ZnInSbTe (R-3m) by r2SCAN+rVV10 → G-modulus 15 GPa, modulus of elasticity in tension 39 GPa
ZrO2 (Pa-3) by r²SCAN → volume per atom 11.7 Å³ per atom; vs experiment: ZrO2 (P21/c): volume = 11.88 Å³/atom (diffraction)
ZnCo3N4 (P-43m, cubic) by r²SCAN → density ρ 6.03 g cm⁻³, formation energy with respect to competing phases 244 meV per atom, cohesive energy of the solid 4.14 eV atom⁻¹, D(EF) 0.56 per eV per atom
BaBiCuF7 (P21/c, monoclinic) by r²SCAN (remark: the magnetic order is undecided) → maximum on-site magnetic moment 0.77 μ_B, magnetization 0.08 T, energy of the lowest non-ferromagnetic order relative to the ferromagnetic state 0.0 meV per magnetic atom